HSE06@PBE gives a two-dimensional crystal of ordered InSe0.75S0.25 (remark: doubtful) an E_vac − E_VBM of 6.4 eV. LAK predicts that CaIrSi3 in I4mm has an average DOS within approximately ±0.2 eV of the Fermi level of 0.362 states/eV per atom. DFT-PBEsol gives B2HgO6Ti in R-3 (under biaxial strain of -0.75% in the (0001) plane) a lattice strain Δd/d0 of the (0001) planes of 1.083 %. HSE06+D3(BJ) predicts that LaO2Rb in R-3m (P = 10 GPa) has a theoretical electronic band gap of 2.2 eV. DFT-r2SCAN gives Hf2S5Se3TiW in Pm (remark: doubtful: it includes the strain energy of another functional's geometry) a formation energy from the elements of -1.2 eV/atom. SevenNet-0 (machine-learned potential) gives BaO6PbSn2 in P4/nbm a maximum zone-centre phonon frequency ω_max of the modelled cell of 710.7 1/cm and an energy relative to the I-42m ordering of 8.325 meV/atom. rev-vdW-DF2 predicts that Ag2CuSn in Fm-3m has a volume per atom of 18 Å³/atom. DFT-PBEsol gives ordered Hf0.5Ti0.5VO4 in Pm (biaxially strained by -3% in the (001) plane, cell otherwise fixed) an average DOS within approximately ±0.4 eV of the Fermi level of 0.222 states/eV per atom, a degree of spin polarisation around EF of 80.85 % and a largest on-site spin moment of 1.025 μB. DFT-PBE predicts that magnesium iron hydride (Mg2FeH6) in Fm-3m has a formation energy from the elements of -0.3 eV/atom. When it is measured, the formation enthalpy is -247.2 kJ/mol. DFT-PBEsol gives indium (In) in Pm-3m a volume per atom of 27 Å³/atom. In experiments on In (I4/mmm), the volume is 25.49 Å³/atom (diffraction). DFT-PBE predicts that Ca3AsSb in Pmm2 (-1% biaxial strain in the (001) plane) has a volume per atom of 36 Å³/atom. revPBE+D3(BJ) gives AuIn in P4/mmm (+3% [001] uniaxial strain, lateral dimensions fixed) an average DOS within approximately ±0.2 eV of the Fermi level of 0.296 states/eV per atom, an E_strained − E_unstrained of 9.235 meV/atom and a σ (uniaxial, tension positive) of 4.448 GPa.